First-principles data

Ta2InLiN4 (I-4m2) (fixed LiBiTa2N4 cell) was studied in GGA-PBEsol, where its DOS near E_F (about ±0.2 eV) equals 0.385 states/eV per atom.

Within PBE0, ScMgS2I (I-4m2) ((001) biaxial strain, ε = -1.5%) is found to have a calculated bandgap energy of 3.89 eV.

Within GW (G0W0 from PBE), Ga2CS (R3m) is found to have a calculated minimum direct band gap of 2.117 eV.

Within GGA-PBEsol, Co2Fe3 (Fmmm) ((100) biaxial strain, ε = +2%) is found to have a DOS near E_F (about ±0.2 eV) of 1.129 states/eV per atom, a spin polarisation near the Fermi level of -38.69 %, a maximum local spin moment of 2.433 Bohr magnetons, a strain energy of 5.649 meV per atom and a mean in-plane stress σ_∥ (positive = tensile) of 4.428 GPa.

γ-AlTi (at p = 6 GPa) was studied in GGA-PBE, where its DOS near E_F (about ±0.2 eV) equals 0.886 states/eV per atom, its mean carrier speed at the Fermi energy equals 3.735 10⁵ m/s, its ħω_p (directional average) equals 4.994 eV, its unscreened plasma energy in the basal plane equals 5.162 eV, its Drude plasma frequency for light polarized along c equals 4.641 eV and its ρ × λ (directional average) equals 8.516 10⁻¹⁶ Ω m².

Within SCAN, SnC (P63/mmc) (on the lattice of TiC) is found to have a calculated bandgap energy of 0.00 eV.

ordered MoSe1.25Te0.75 (Pm) ((001) in-plane biaxial strain of -1.5%, no out-of-plane cell relaxation) was studied in PBE+D3(BJ), where its calculated bandgap energy equals 0.61 eV.

wüstite (FeO) was studied in r²SCAN, where its net spin moment equals 2.00 μB per atom.

Within GGA-PBE, AlGa3InN5 (P1) (P1-ordered, unlike-pair fraction 80%) is found to have a crystal density of 5.689 g/cm³, an average nearest-neighbor distance ⟨d_NN⟩ of 1.958 Å, a lattice parameter a of 5.653 Å, a b-axis lattice constant of 6.540 Å and a cell length c of 7.279 Å.

Within Tersoff (force field), ordered Si0.5Ge0.5 (Pmma) ((010) in-plane biaxial strain of -3%, no out-of-plane cell relaxation) is found to have a strain energy of 27.56 meV per atom and a mean in-plane stress σ_∥ (positive = tensile) of -7.382 GPa.

Within rev-vdW-DF2, GaGe2SbSe5 (P3m1) is found to have a formation energy per atom of -0.30 eV atom⁻¹.

rhombohedral AlLaO3 (at p = 12 GPa) was studied in PBE+D3, where its V/N equals 10.4 Å3/atom. When AlLaO3 (R-3c) at ambient pressure is measured, the volume is 11.05 Å³/atom (diffraction).

Ti2Ga2SnGe (P4mm) was studied in GGA-PBEsol, where its V/N equals 17.6 Å3/atom.

Within GGA-PBE, Nb2SiC (P4/mmm) is found to have a DOS near E_F (about ±0.2 eV) of 0.528 states/eV per atom and a mean carrier speed at the Fermi energy of 5.656 10⁵ m/s.

MnZnS2 (Cm) was studied in GGA-PBEsol (remark: doubtful), where its orientationally averaged effective hole mass (harmonic average) equals 0.785 m_e.

Within GGA-PBE, ordered Ta1.5Nb1.5Pb (Pmm2) is found to have a DOS near E_F (about ±0.2 eV) of 1.194 states/eV per atom.